DFT results

At the DFT (r2SCAN) level, the neutral calcium vacancy in Ca2YAu3 in Cmmm (supercell of 24 atoms) shows an average DOS within approximately ±0.4 eV of the Fermi level of 0.639 states/eV per atom.
According to HISS, the neutral iron vacancy in cubic perovskite strontium ferrate(IV) in Pm-3m (supercell of 35 atoms) has a net spin magnetic moment per cell of 20 Bohr magnetons and a max. atomic spin moment ms of 3.236 Bohr magnetons.
According to DFT-LDA, the (11-20) CoCuSnBi surface in P3m1 (t_film = 8.1 Å) (remark: doubtful: it includes the strain energy of another functional's geometry) has a surface formation energy of 1.2 J/m^2.
According to DFT-LDA, the (001) K2TlBr3 surface in Immm (t_film = 13.9 Å) has an E_vac − E_CBM of 1.9 eV.
At the DFT-LDA level, a (100)-oriented film of Mg2Ir3Zn6 (~9 Å thick, indexed on the ordered crystal's axes, outermost Mg replaced by In) shows a computed Eg of 0.0 eV.
At the vdW-DF3-opt2 level, a neutral Sn vacancy in ZrRu2Sn in Fm-3m (32-atom cell) shows an average DOS within approximately ±0.4 eV of the Fermi level of 0.639 states/eV per atom.
At the EV93 level, the (010) LaY4P5 surface in Immm (t_film = 11.4 Å) shows an average DOS within approximately ±0.2 eV of the Fermi level of 0.031 states/eV per atom.
At the DFT-LDA level, the (010) NpPt surface in Cmcm (t_film = 20.6 Å) shows a computed Eg of 0.0 eV.
At the hybrid DFT (HSE06) level, the (10-11) surface of La2Pd6Sn in P-3m1 (15.4 Å film) shows a computed Eg of 0.0 eV.
According to hybrid DFT (HSE06), Zr3Nb2MoN6 in P-6m2 has a ΔHf of -1.3 eV atom⁻¹.
At the DFT (r2SCAN) level, Sr2HfPbO6 in P21/c shows a lattice parameter a of 5.815 Å, a cell length b of 5.889 Å and a c of 10.10 Å.
According to SevenNet-l3i5 (machine-learned potential), SnAsTe3 in P21/m (remark: doubtful: it relaxed to a cell whose proportions differ from the given one's by over 8%) has an average volume per atom of 33 Å³/atom.
According to DFT (r2SCAN), neutral interstitial oxygen in ScInAl6N8 in C2/m (supercell of 32 atoms) has a maximum change in position of a host atom of 0.554 Å.
At the hybrid DFT (HSE06) level, a neutral niobium-on-indium antisite in Nb2Ru3In in P4/mmm (pure-element reservoirs, 24-atom supercell) (remark: doubtful: it includes the strain energy of another functional's geometry) shows a defect formation energy of 0.7 eV.
At the PBEsol+SOC level, a (100) film of Ba2CdB2O6 (about 8 Å thick) shows an E_vac − E_CBM of 1.6 eV.
According to HISS, the (10-10) surface of Sc6MnAs2 in P-62m (6.2 Å film) (remark: doubtful: it includes the strain energy of another functional's geometry) has a surface formation energy of 1.1 J/m^2.
At the hybrid DFT (HSE06) level, ruthenium-site germanium in Ru2B3 in P63/mmc (1-in-16 replacement) shows a substitution energy E_sub of 5.5 eV.
According to hybrid DFT (HSE06), lithium gallium sulfide in Cm has an average volume per atom of 18 Å³/atom. In the lab, LiGaS2 (Pna21) shows a volume of 19.90 Å³/atom (diffraction).
According to DFT (r2SCAN), Re substituting for Ga in wurtzite GaN in P63mc (6.25% Re) has a lattice parameter a of 3.203 Å, a c of 5.189 Å, a mean dopant–neighbour distance over the 4 closest atoms of 2.030 Å and a volumetric strain based on volume per atom of 1.316 %.
According to DFT (r2SCAN), a (100)-oriented film of KLiS (~13 Å thick, outermost K replaced by Cs) has an ionization potential (IP) of 3.5 eV.
According to DFT (r2SCAN), Si5C in P-3m1 has an average DOS within approximately ±0.4 eV of the Fermi level of 0.081 states/eV per atom.
At the hybrid DFT (HSE06) level, Zn3Cd5SeTe7 in Pmm2 shows a median photon energy of the optical transitions of 5.179 eV.
According to hybrid DFT (HSE06), aluminum-site ruthenium in rhombohedral perovskite LAO (doped with 7.14% ruthenium) has a computed highest occupied to lowest unoccupied eigenvalue gap of 2.152 eV, a net spin magnetic moment per cell of 1 Bohr magnetons and a max. atomic spin moment ms of 0.811 Bohr magnetons.
At the DFT-LDA level, Os3Pd4 in C2/m (remark: doubtful: it includes the strain energy of another functional's geometry) shows a ΔHf of 0.2 eV atom⁻¹.